Computed values

crystal & symmetry & case & functional & calculated band-gap energy [eV] & observed \\
\hline
trigonal Ga$_{3}$P$_{2}$As & P3m1 & cell parameters taken from Al$_{3}$P$_{2}$As & GLLB-SC & 2.13 & - \\
trigonal ordered In$_{0.5}$Al$_{0.5}$P & P3m1 & - & GW (G0W0@PBE) & 2.11 & In0.5Al0.5P (alloy, F-43m): smallest direct gap = 2.69 eV (film, 5 K) \\
monoclinic ordered Sn$_{0.5}$Si$_{0.5}$O$_{2}$ & P2 & - & PBE0 & 5.27 & - \\
trigonal ordered Cd$_{0.5}$Zn$_{0.5}$Se & P3m1 & - & PBE+D3(BJ) & 0.66 & Cd0.5Zn0.5Se (alloy, F-43m): band gap = 2.1 eV (experimental value quoted from Adachi's 2009 compilation) \\
tetragonal ordered W$_{0.75}$Mo$_{0.25}$O$_{3}$ & P4mm & - & HSE06@PBE & 1.81 & - \\
tetragonal ordered AgI$_{0.5}$Br$_{0.5}$ & P4/mmm & - & RPBE & 0.00 & - \\
tetragonal sodium magnesium antimonide NaMgSb & P4/nmm & - & HSEsol & 1.59 & - \\
trigonal CdMgSSe & P3m1 & - & HSE06@PBE & 2.11 & - \\
AlN & F-43m & on the lattice of GaN & HSE06 & 4.54 & unstrained AlN (zincblende, F-43m): band gap = 5.4 eV (298 K) \\
NaAgCl2 & P4/mmm & +0.8% biaxial strain in the (110) plane & WC & 1.14 & - \\
ZnGa6SiN8 & Pm & at 12 GPa & PBE0@PBE & 4.26 & - \\
cubic rubidium iodide RbI & Pm$\bar{3}$m & cell parameters taken from KI & r2SCAN & 4.46 & unstrained RbI (rocksalt, Fm-3m): band gap = 6.1 eV \\